Crystal, Symmetry, System, Functional, Remark, Result, experiment
CoPt₇, Fm3̄m, +1% biaxial strain in the (001) plane, SevenNet-0 (machine-learned potential), -, elastic strain energy 1.204 meV atom⁻¹; half-trace of the in-plane stress tensor (compression negative) 1.223 GPa, -
Hg₃PbSSe₃, P3m1, -, vdW-DF, -, enthalpy of formation -0.33 eV per atom, -
CdGaSbSe, R3m, -, rSCAN, -, hole effective mass (harmonic mean over directions) 0.093 mₑ, -
HfO₁₄Y₄Zr₃, R3̄m, +3% biaxial strain in the (0001) plane, DFT (r2SCAN), -, elastic strain energy 21.87 meV atom⁻¹; half-trace of the in-plane stress tensor (compression negative) 8.726 GPa, -
Hf₃OPd, Cmcm, -, hybrid DFT (HSE06), -, DOS within ~0.2 eV of EF 0.397 states/eV per atom, -
BrC₅Cl₂I₂N, P2₁/c, -, HSE06+D3(BJ), -, wavenumber of the lowest-lying optical phonon at the Brillouin zone centre (negative if imaginary) 14.68 cm⁻¹, -
Al₂Mg₂MnS₆, C2/m, -, BEEF-vdW, -, net spin moment 0.45 μ_B/atom, -
B₄NPSb₂, Pmm2, -, PET-MAD-S 1.6 (machine-learned potential), -, volume 13.2 Å3/atom, -
BaIn₅Ir₂, Immm, -, DFT (r2SCAN), -, enthalpy of formation -0.43 eV per atom, -
As₂Ga₅N₂P, R3m, -, PET-MAD-S 1.6 (machine-learned potential), -, wavenumber of the lowest-lying optical phonon at the Brillouin zone centre (negative if imaginary) 53.26 cm⁻¹, -
lanthanum cobaltite, R3̄c, -, DFT (PBEsol), -, DOS within ~0.2 eV of EF 0.502 states/eV per atom, -
Li2ZnSiS2Te2, C2, -, PET-MAD-S 1.6 (machine-learned potential), -, modulus of rigidity (Hill average) 20.31 GPa; E_VRH 51.96 GPa; polycrystalline Poisson's ratio ν (Hill average) 0.279; longitudinal wave speed cL in a polycrystal 4.183 km s⁻¹; S-wave velocity of the polycrystalline material 2.315 km s⁻¹; ΘD (elastic) 268.6 K, -
ScSbSe3, -, "sheet, -0.8% biaxial strain in its plane", PET-OMAD-S (machine-learned potential), -, wavenumber of the lowest-lying optical phonon at the Brillouin zone centre (negative if imaginary) 55.88 cm⁻¹, -
Pt₂S₂Se₄Zr, P3m1, -, HSE06+D3(BJ), doubtful: it includes the strain energy of another functional's geometry, enthalpy of formation -0.86 eV per atom, -
NbPd₁₂Sb₂Zr, I4/mmm, -, MS-PBEl, doubtful: it includes the strain energy of another functional's geometry, enthalpy of formation -0.53 eV per atom, -
La₂Pd₅PtSi, Cm, on the lattice of Y2Pd5PtSi, OFR2, -, DOS within ~0.2 eV of EF 0.367 states/eV per atom, -
CoH₂O₂, -, "sheet, spins parallel", rev-vdW-DF2+SOC, -, DOS within ~0.4 eV of EF 0.624 states/eV per atom; largest atomic spin magnetic moment 2.596 μB; maximum magnitude of the site-projected orbital moment 0.256 μB, -
N₄V₃Zr, Cmmm, -, MACE-MPA-0 (machine-learned potential), -, enthalpy of formation -1.14 eV per atom, -
O₇SrTi₂Zr, C2, on the lattice of CaZrTi2O7, r2SCAN-L, -, hole effective mass (harmonic mean over directions) 2.221 mₑ, -
octafluoronaphthalene (C₁₀F₈), -, -, r2SCAN+D3(BJ), -, volume 12.0 Å3/atom, "volume = 11.76 Å³/atom (100 K, diffraction)"
Mn2B2Ga, Cmmm, -, DFT (PBEsol), -, DOS within ~0.2 eV of EF 0.602 states/eV per atom; spin polarization near EF 28.70 %; largest atomic spin magnetic moment 0.370 μB, -
Li₇Nb, Fm3̄m, -, WC, without LO-TO splitting, highest optical phonon frequency at Γ 392 cm⁻¹, -
BaPRu₂Sb, I4mm, -, hybrid DFT (HSE06), -, DOS within ~0.2 eV of EF 0.296 states/eV per atom; modulus of rigidity (Hill average) 43.56 GPa; E_VRH 110.2 GPa; elastic constant C11 171.7 GPa; elastic constant C12 72.65 GPa; elastic constant C13 53.68 GPa, -
MnRuRhGa, R3m, -, hybrid DFT (HSE06), -, net spin moment 0.00 μ_B/atom, -